Task: estimate the DFT (PBEsol) result for Hg2SeTe (R3m) (remark: without LO-TO splitting).
Answer: highest optical phonon frequency at Γ 160 cm-1

Experimentally, Si3N4 (beta, P63/m) has a highest zone-centre phonon of 1045 cm⁻¹ (ceramic, 300 K, micro-Raman).
Task: estimate the DFT (PBE) result for willemite-II Si3N4 (I-43d) (remark: without LO-TO splitting).
Answer: highest optical phonon frequency at Γ 907 cm-1

Measurements on unstrained H2CdO2 (P-3m1) find a highest zone-centre phonon of 3607 cm⁻¹ (powder, infrared absorption).
Q: What does r²SCAN+D3(BJ)-ATM give for brucite-type H2CdO2 (-1.5% uniaxial deformation along [0001]) (remark: without LO-TO splitting)?
A: The highest optical phonon frequency at Γ is 3779 cm-1.

Task: estimate the DFT (PBE) result for wurtzite MgTe (+1% (0001) biaxial strain) (remark: without LO-TO splitting).
Answer: highest optical phonon frequency at Γ 249 cm-1

Task: estimate the SevenNet-0+D3(BJ) (machine-learned potential) result for 1T-HfSe2 (+0.75% (0001) biaxial strain) (remark: without LO-TO splitting).
Answer: highest optical phonon frequency at Γ 201 cm-1

Task: estimate the MACE-MPA-0 (machine-learned potential) result for MnGeO4 (Cmmm) (remark: not the ground state; without LO-TO splitting).
Answer: highest optical phonon frequency at Γ 727 cm-1

Task: estimate the PET-OMAD-S (machine-learned potential) result for a two-dimensional structure of HgSiCSe (ε_biax = +3% in plane) (remark: without LO-TO splitting).
Answer: highest optical phonon frequency at Γ 783 cm-1

Q: What does DFT (PBEsol) give for D022 NbAl3 (+0.75% (001) biaxial strain) (remark: without LO-TO splitting)?
A: The highest optical phonon frequency at Γ is 349 cm-1.

Q: What does SevenNet-0 (machine-learned potential) give for HfZrW2Re2 (Imm2) (remark: without LO-TO splitting)?
A: The highest optical phonon frequency at Γ is 174 cm-1.

Q: What does PET-OMat-S (machine-learned potential) give for SrRuNO2 (P4/mmm) (remark: without LO-TO splitting)?
A: The highest optical phonon frequency at Γ is 568 cm-1.

Task: estimate the EAM (force field) result for L12 Fe3Pt (Pm-3m) (-1% (001) biaxial strain) (remark: without LO-TO splitting).
Answer: highest optical phonon frequency at Γ 268 cm-1

Q: What does SevenNet-0 (machine-learned potential) give for MoTeC2Se2 (P2/m) (remark: doubtful: it relaxed to a cell whose proportions differ from the given one's by over 8%; without LO-TO splitting)?
A: The highest optical phonon frequency at Γ is 797 cm-1.

Task: estimate the DFT-LDA result for Cs2Zn3N2Te (P6/mmm) (remark: without LO-TO splitting).
Answer: highest optical phonon frequency at Γ 825 cm-1

Experimentally, unstrained ZrO2 (monoclinic, P21/c) has a highest zone-centre phonon of 753 cm⁻¹ (powder, Raman spectroscopy).
Task: estimate the DFT (PBEsol) result for anatase-type ZrO2 (I4_1/amd) (-0.5% uniaxial deformation along [001]) (remark: without LO-TO splitting).
Answer: highest optical phonon frequency at Γ 614 cm-1

Q: What does DFT (PBE) give for Mg2PbSbBr3 (P4/mmm) (remark: without LO-TO splitting)?
A: The highest optical phonon frequency at Γ is 226 cm-1.

Q: What does SevenNet-l3i5 (machine-learned potential) give for LiAuB2C2 (P-3m1) (remark: without LO-TO splitting)?
A: The highest optical phonon frequency at Γ is 1091 cm-1.